Simulation summary

BeMg2SeTe2 in No. 44, biaxial ε∥ = +1.2%, (010) plane | HSEsol | calculated band gap 2.51 eV
ClHOSr in No. 156 | DFT-PBEsol | atomic volume 18.0 Å³/atom
C15H26O3S in P1 | MACE-MPA-0+D3(BJ) (machine-learned potential) | atomic volume 9.3 Å³/atom [measured: volume 8.56 Å³/atom (293 K, diffraction)]
C12H12S4 in No. 14, under an applied pressure of 8 GPa | rVV10 (remark: doubtful: the cell isn't fully relaxed) | lowest zone-center optical phonon frequency (negative if imaginary) 37.11 cm-1
C2O4Pb in No. 15, biaxial ε∥ = +0.8%, (010) plane | SCAN | calculated minimum vertical band gap 3.274 eV
Zr6Si2BC in C2/m | vdW-DF-cx | DOS near EF (about ±0.2 eV) 0.723 states/eV per atom
Ge6Hf2Ta in No. 21 | DFT-HSE06 | ΔHf -0.41 eV per atom
PdCoSn in P4/nmm | SOGGA | net magnetization 0.29 μB/atom
Al4CuNiRh2 in No. 38 | AM05 | DOS near EF (about ±0.2 eV) 0.384 states/eV per atom
Hg6STe5 in No. 156 | PET-MAD-S 1.6 (machine-learned potential) | ΔHf -0.19 eV per atom
Au2Ge7La4Ni6Si in No. 121 | r2SCAN+rVV10 | atomic volume 17.6 Å³/atom
Se2TaTe2Zr in No. 164, under an applied pressure of 2 GPa | r2SCAN+D3(BJ) | relative change in volume ΔV/V0 -5.006 %
Co2Ni2Pt3 in No. 107, uniaxial strain ε = +1.2% along [110] | PBEsol+DMFT | largest long-lived d-shell local moment in the paramagnetic state 1.411 μB | instantaneous d-shell moment (maximum over sites) 1.826 μB | m*/m_band 2.903
Ba6MoO12W in No. 148, (10-10) in-plane biaxial strain of +2%, no out-of-plane cell relaxation | DFT-r2SCAN (remark: doubtful) | hole eff. mass (directional harmonic avg.) 4.823 m₀
MgPbSe2Sn3Te3 in No. 38, biaxial ε∥ = -0.5%, (001) plane | DFT-HSE06 | calculated band gap 0.55 eV
wurtzite CdS, biaxial ε∥ = +1%, (10-10) plane | Stillinger-Weber (force field) | atomic volume 25.2 Å³/atom [measured: unstrained CdS (P63mc): volume 25.12 Å³/atom (diffraction)]